Simulation summary

With r²SCAN-L, we obtain for Ta$_{3}$Pd (Pm$\bar{3}$n) a mean density of states in a window of roughly ±0.2 eV centred on E$_{F}$ of 1.062 states/eV per atom.
With SevenNet-0 (machine-learned potential), we obtain for HfTiWC2 (R3m) an E$_{f}$ of -0.6 eV per atom.
With optPBE-vdW, we obtain for ZrHf$_{2}$Ru (P4mm) a lowest ω$_{opt}$(Γ) (< 0 if imaginary) of 93.53 1/cm.
With DFT-HSE06, we obtain for HfNbSi$_{2}$C$_{4}$ (P3m1) a lowest ω$_{opt}$(Γ) (< 0 if imaginary) of 59.93 1/cm.
With DFT-PBEsol, we obtain for TaZrMo4 (F-43m) (on the lattice of HfZrMo4) a computed E$_{gap}$ of 0.0 eV.
With DFT (LDA), we obtain for In$_{2}$Al$_{2}$PSb$_{3}$ (P3m1) a volume per atom of 29 A^3/atom.
Calculations on Cd2ZnSe3 (Cm) with DFT-HSE06 yield a volume per atom of 27 A^3/atom.
Calculations on Cs2MoOBr5 (I4mm) with DFT-r2SCAN yield a net magnetic moment μ of 0.1 μ_B/atom.
With DFT-PBEsol, we obtain for ScNi$_{5}$Al$_{4}$ (P4/mmm) a resistivity ρ at 300 K of 10 μΩ·cm.
With DFT-r2SCAN, we obtain for Mg3CdSe4 (Cm) a density of 3.874 g/cm3, an average nearest-neighbor distance ⟨d$_{NN}$⟩ of 2.581 Å, a cell parameter a of 15.60 Å, a unit-cell parameter b of 4.249 Å, a c-axis lattice parameter of 7.347 Å and an angle between the a and c axes of the conventional cell of 118.1 deg.
Calculations on Sr$_{2}$SiO$_{4}$ (P2$_{1}$/m) with rigid-ion Morse (force field) yield a volume per atom of 16 A^3/atom.
Calculations on Sc$_{3}$Ru$_{2}$Zn (P4/mmm) with DFT-HSE06 yield an E$_{f}$ of -0.7 eV per atom.
Calculations on VNbWC$_{3}$ (I4mm) with rev-vdW-DF2 yield a mean density of states in a window of roughly ±0.4 eV centred on E$_{F}$ of 0.513 states/eV per atom.
Measurements on unstrained MgO (Fm-3m) find a band gap of 7.7 eV (approximate). With DFT (LDA), we obtain for MgO (Fm-3m) (+2.4% biaxial strain in the (110) plane) a computed E$_{g}$^dir of 4.524 eV.
Calculations on Na$_{3}$HF$_{2}$ (Immm) (-0.8% strain applied along the [001] axis) with evGW0@r²SCAN yield a computed E$_{g}$^dir of 9.727 eV.
Experimentally, VNi2Ga (Fm-3m) has a volume of 12.23 Å³/atom (diffraction). Calculations on VNi2Ga (Fm-3m) with DFT-HSE06 yield a volume per atom of 12 A^3/atom.